DFT results

- NbPt8 (I4/mmm), (110) slab: BEEF-vdW, on RPBE's structures BEEF-vdW hydrogen adsorption energy E_ads -0.33 eV, BEEF-vdW sulfur adsorption energy E_ads -1.76 eV, hydrogen adsorption energy minus sulfur adsorption energy with the BEEF-vdW functional 1.42 eV
- CuAlSnS4 (Imma): a learned potential, on slabs that it relaxed and DFT didn't area-weighted surface energy of the Wulff shape (MLIP-relaxed slabs, no DFT relaxation) 0.70 J m-2, Wulff area fraction of the main facet family from slabs relaxed with a machine-learning potential but not with DFT 24 %, flatness of the Wulff construction from slabs optimized with a machine-learned interatomic potential and not with DFT 1.016, elongation of the Wulff construction from slabs optimized with a machine learning interatomic potential but not with DFT 1, equilibrium morphology sphericity (slabs optimised by ML potential, not by DFT) 0.93
- RaSrAuSi3 (Fmmm): r2SCAN incompressibility 64 GPa
- Co3Ni5 (P2/m): r2SCAN incompressibility 220 GPa
- Hf3PSe3 (I4132): r2SCAN+rVV10 mean atomic volume 20.9 Å³ per atom
- Rb2SnO3 (Cmcm): HSE06 calculated smallest direct band-gap energy Eg,dir 3.93 eV, calculated band gap including spin-orbit coupling 3.93 eV
- InGaTe2 (I4/mcm): PBEsol formation enthalpy -0.27 eV/atom
- CdIn2S4 (Fd-3m): r2SCAN+rVV10 electron DOS mass 0.15 m0, hole DOS mass 8.65 m0, minimum energy separation to the next conduction band for states near the CBM 0.43 eV, minimum directional electron effective mass 0.15 m0, electron effective mass in the heaviest direction 0.15 m0, energy separation between the CBM and the opposite-spin conduction band edge 0.00 eV [observed: electron mass = 0.17 m_e (Faraday effect)]
- AuMo7Se16 (P1): r2SCAN+rVV10 (remark: the magnetic order is undecided) magnetization M 0.04 μB per atom
- Lu2MnTiO6 (P21/c): HSE06 magnetization M 0.00 μB per atom
- Gd3Y13O24 (P1), U: 5, valence: 3: r2SCAN+U, with Gd³⁺ and U = 5 eV r2SCAN+U energy of the highest occupied 4f state -4.4 eV, r2SCAN+U energy of the lowest unoccupied 4f state 7.4 eV
- WO3 (P21/c): r2SCAN+U mean atomic volume 13.2 Å³ per atom [observed: WO3 (P4/nmm): volume = 13.83 Å³/atom (diffraction)]
- Ag32Sn7OsSe32 (Cm): r2SCAN+rVV10 formation enthalpy -0.17 eV/atom
- Sc2Ni3P4 (P-4m2): r2SCAN incompressibility 153 GPa
- PrHfPd6 (P4/mmm), (110) slab: r2SCAN surface formation energy 1.72 J m-2
- BaDyFe4O7 (P1): r2SCAN+U incompressibility 111 GPa
- La6Ge2SbTe3 (C2/m): r2SCAN+rVV10 mean atomic volume 33.2 Å³ per atom
- SrGaSn (P63/mmc), (10-13) slab: r2SCAN+rVV10 surface formation energy 0.79 J m-2
- Lu17Al6TcO36 (P1): r2SCAN mean atomic volume 12.3 Å³ per atom
- Bi2InO4F (I-4m2): HSE06 calculated band gap 2.80 eV
- Li3Mg5PbBi3 (R3m), (02-21) slab: r2SCAN surface formation energy 0.43 J m-2
- wolframite-type magnesium tungstate (P2/c): r2SCAN+U, at 300 K with vibrations r2SCAN+U volume at 300 K including vibrational effects 11.06 Å³ per atom [observed: volume = 11.00 Å³/atom (diffraction)]
- Na24Er7BiBr48 (P-1): r2SCAN+rVV10 formation enthalpy -1.86 eV/atom
- La4SiO2 (Cmcm): r2SCAN+rVV10 mean atomic volume 22.4 Å³ per atom
- FeNi15Sb4 (P4/mmm): r2SCAN elongation of the Wulff shape 1, degree of flatness of the equilibrium particle shape 1.09, area-averaged γ of the equilibrium crystal shape (ECS) 1.43 J m-2, formation energy of a 5 nm nanoparticle 0.058 eV/atom
- triclinic La2W2O9, Cu interstitial defect: r2SCAN, against HSE06's band edges donor ionisation energy (EC − ED) 0.26 eV, acceptor CTL w.r.t. VBM 4.23 eV, deepest defect level measured from the nearest band edge 1.76 eV
- Ba2CuO2Br (R-3m): r2SCAN r2SCAN high-frequency relative permittivity 3.61
- BiCuTe2 (P3m1): r2SCAN+rVV10 crystal density 7.53 g/cm³, formation energy ΔEcp relative to the most competing phases 42 meV atom⁻¹, cohesive energy per atom 3.07 eV/atom
- Nb3S4 (P63/m): HSE06 calculated band gap 0.00 eV [observed: band gap = 0 eV (a metal, no gap)]
- CaYRh4 (F-43m): r2SCAN crystal density 8.52 g/cm³, formation energy ΔEcp relative to the most competing phases -6 meV atom⁻¹, cohesive energy per atom 5.29 eV/atom, density of states at the Fermi level 0.66 per eV per atom
- LaMg4Cu2 (P42/mnm): r2SCAN formation enthalpy -0.11 eV/atom
- Ba3Co(CN)3 (P63/m): HSE06 calculated band gap 1.18 eV